Calculated properties

[r2SCAN+U] trigonal Cr2GeO5 (P-3m1, #164): calculated density = 4.88 g/cc, decomposition energy (negative if stable) = 234 meV per atom
[r2SCAN] InMo3N5 (C2/m): largest local moment = 1.18 μ_B, net magnetization = 0.00 T, unsigned degree of spin polarisation at EF = 0.00 %, energy by which FM order is favored over the best competing order = -125 meV per magnetic atom
[r2SCAN+U] NiFeHfO5 (Pca21): cell volume per atom = 11 A^3/atom
[r2SCAN] Pt2CrTe2 (R3m): modulus of rigidity = 13 GPa, E = 35 GPa
[HSE06 with spin-orbit coupling] trigonal Bi4As2Se3 (P-3m1, #164): SOC-included electronic gap at the HSE06 level = 0.08 eV, signed inversion gap at the HSE06 level (positive if normal, negative if inverted) = -0.33 eV
[r2SCAN+U] CrVO4 (Cmm2): theoretical band gap Eg = 1.3 eV [experiment: CrVO4 (Cmcm): optical gap = 2.62 eV (from a Tauc plot for direct transitions, at room temperature, by optical absorption, on a pressed polycrystalline pellet)]
[r2SCAN] tetragonal HfAgSn2 (I-4m2, #119): E_form = -0.1 eV/atom
[r2SCAN+rVV10] orthorhombic PdZrF8 (Pmn21, #31): E_form = -2.7 eV/atom
[r2SCAN] AgCu2SbS4 (I-42m), (102) surface: electron work function = 5.6 eV
[r2SCAN+U] tetragonal Fe2O(PO4) (I41/amd, #141): E_form = -2.1 eV/atom
[r2SCAN+rVV10] trigonal NiZn2As2Br2 (P-3m1, #164) (remark: the magnetic order is undecided): largest local moment = 0.20 μ_B, net magnetization = 0.00 T, unsigned degree of spin polarisation at EF = 0.00 %, energy by which FM order is favored over the best competing order = -1.3 meV per magnetic atom
[r2SCAN+rVV10] triclinic MgSO3·5H2O (P1, #1): cell volume per atom = 9 A^3/atom
[PBEsol] tau-Co20Al3B6: calculated density = 7.99 g/cc, decomposition energy (negative if stable) = 2 meV per atom, electronic DOS g(EF) = 0.94 per eV per atom
[r2SCAN+rVV10] trigonal HgZn2In4Se9 (P3m1, #156): bulk modulus B0 = 46 GPa
[r2SCAN+rVV10] Ge3As6S (C2/m): E_form = -0.1 eV/atom
[r2SCAN+rVV10] monoclinic MgMo2O7 (P21/c, #14): E_form = -2.3 eV/atom